Within HSE06, the neutral Co vacancy (VCo) (next to 2 Co, 4 Fe, 4 Ni and 2 Pt) in orthorhombic Fe2Co2PtNi3 in Pmm2, orthorhombic (32-atom cell) is found to have a net spin moment of the cell of 49.53 μB and a largest spin moment on one atom of 3.533 μB. Measurements on K3VO4 (I-42m) find a = 5.93, c = 8.11 Å (diffraction). tetragonal K3VO4 in I-42m, tetragonal was studied in HSE06, where its lattice constant a equals 5.607 Å, its lattice constant c equals 10.32 Å, its density equals 2.377 g/cm³, its mean distance to the nearest neighbour equals 2.065 Å and its shortest distance between two atoms equals 1.709 Å.